First-principles data

Calculations on Sc7In3 (Cmmm, no. 65) with r2SCAN meta-GGA yield a cell volume per atom of 23 A^3/atom. With r2SCAN+rVV10, we obtain for GeSbS (P-1, no. 2) a cell volume per atom of 27 A^3/atom. Calculations on PrPdAl (P-62m, no. 189) with r2SCAN meta-GGA (remark: 4f moments left out) yield a magnetization M of 0.0 μB per atom. With r2SCAN+rVV10, we obtain for Gd3InO6 (Ia-3, no. 206) a calculated bandgap of 2.5 eV. With r2SCAN meta-GGA, we obtain for Cu3AlSe4 (I-42m) a formation energy from the elements of -0.5 eV per atom. Calculations on orthorhombic CaTiO3 with PBE0 yield an electronic dielectric constant of 4.97, a lowest optical phonon frequency at Γ of -71 1/cm and a highest Γ-point phonon frequency including LO–TO splitting of 835 1/cm. In experiments on it, the electronic permittivity is 5.7 (single crystal, infrared reflectivity fit). Calculations on Ag2CdSiTe3S (Cm, no. 8) with r2SCAN meta-GGA yield a lattice contribution to the thermal conductivity at 300 K, maximized over direction (Boltzmann equation, r2SCAN functional) of 0.81 W/m·K. With harmonic phonons (r2SCAN+U, with PBEsol+U's Born charges), we obtain for K2Cu9CdV6O26 (Pm, no. 6) a lowest phonon frequency at cell-doubling wave vectors (r2SCAN+U, negative if imaginary) of -3 1/cm, a r2SCAN+U maximum zone-center phonon frequency without the nonanalytic correction of 951 1/cm, a minimum Γ-point optical phonon frequency using r2SCAN with a Hubbard U correction (imaginary modes negative) of 32 1/cm and a highest lattice vibrational frequency from r2SCAN with a Hubbard U correction of 990 1/cm. Calculations on the (015) surface of HfNb2Mo (Immm) with r2SCAN meta-GGA yield an E_surf of 2.4 J m⁻². With r2SCAN meta-GGA, we obtain for CeOs4B4 (P42/n) a magnetization M of 0.0 μB per atom. Calculations on Sc3SiS2 (Immm, no. 71) with r2SCAN meta-GGA yield a crystallographic density Dx of 3.36 g/cc, an energy relative to competing phases of 9 meV/atom, an energy of cohesion of 5.47 eV per atom and a density of states at the Fermi level of 0.29 per eV per atom. Calculations on MgVO3 (P-1, no. 2) (temperature: 300, grain: 50) with Boltzmann equation in r2SCAN+U yield an average phonon linewidth-to-frequency ratio at 300 K from the Boltzmann transport equation with r2SCAN+U of 1.69 % and a coherence fraction κC/κL at 300 K (r2SCAN+U, BTE) of 4.37 %. With r2SCAN meta-GGA, we obtain for CoGa2Al6 (P-62m, no. 189) a crystallographic density Dx of 4.27 g/cc, an energy relative to competing phases of 56 meV/atom, an energy of cohesion of 3.67 eV per atom and a density of states at the Fermi level of 0.24 per eV per atom. Calculations on CuIn5S8 (F-43m, no. 216) with r2SCAN+rVV10 yield a formation energy from the elements of -0.7 eV per atom. With r2SCAN meta-GGA, we obtain for Cu4MnSe4 (P-43m, no. 215) a shear elastic modulus of 26 GPa and an elastic modulus of 70 GPa. Calculations on rhombohedral Al4C3 (R-3m) with fully quasi-harmonic phonons in HSE06 (with r2SCAN's k-mesh correction) yield a directionally averaged coefficient of linear thermal expansion at 300 K from HSE06 within the full quasiharmonic approximation of 5.7 ppm/°C. Calculations on FeNi6Ge (Fm-3m, no. 225) with r2SCAN meta-GGA yield a magnetization M of 0.8 μB per atom. With Boltzmann equation in r2SCAN, we obtain for Sc2SiTe (R-3m) (remark: without scattering by electrons; metallic, and in good metals electrons carry most of the heat; the lattice part leaves out scattering by electrons, so may be too high) a charge-carrier thermal conductivity LσT at 300 K calculated with r²SCAN of 34.00 W/m·K, a r2SCAN Boltzmann-transport lattice thermal conductivity anisotropy (highest/lowest direction) at 300 K of 1.03, a lowest directional κL at 300 K (r2SCAN) of 8.75 W/m·K and an average κL at 300 K (BTE, r2SCAN) of 8.94 W/m·K. Calculations on La3Pt4Zn4 (Immm, no. 71) with r2SCAN meta-GGA yield a crystallographic density Dx of 10.78 g/cc, an energy relative to competing phases of -21 meV/atom, an energy of cohesion of 4.63 eV per atom and a density of states at the Fermi level of 0.49 per eV per atom. With r2SCAN+rVV10, we obtain for GeSiS3 (C2/m, no. 12) a crystallographic density Dx of 2.98 g/cc, an energy relative to competing phases of 66 meV/atom and an energy of cohesion of 4.13 eV per atom. Calculations on a (101) slab of Sc4Ni3Al16 (P4/mmm, no. 123) (treated as non-magnetic) with r2SCAN meta-GGA yield a vacuum work function of 4.4 eV. With r2SCAN+rVV10, we obtain for a (311) slab of ordered In0.875Al0.125Sb (F-43m, no. 216) an E_surf of 0.7 J m⁻². Calculations on BaCu3O4 (Cmmm, no. 65) with r2SCAN+U yield a percentage of the positive CTE contribution offset by negative-Grüneisen modes at 300 K (r2SCAN+U) of 0.00 %, an average linear thermal expansion coefficient at 300 K from r2SCAN+U in the full quasi-harmonic approximation of 11.8 ppm/°C and a r2SCAN+U thermoelastic relaxation strength Δ at 300 K of 9.36 parts per thousand. With r2SCAN+DMFT at 600 K with a fixed double counting, we obtain for PrMn2Ge2 (I4/mmm, no. 139) (remark: 4f levels left out) a visible light transmittance of a 10 nm metal film (DMFT) of 28 %, a paramagnetic gap from the DMFT optics calculation of 0.0 eV, a ratio of DMFT to DFT optical spectral weight up to 0.5 eV of 62 %, an α(5000 nm) from DMFT of 17.8 per μm, a DMFT reflectance at 5000 nm of 75 % and a DMFT solar absorptance of a flat surface of 50 %.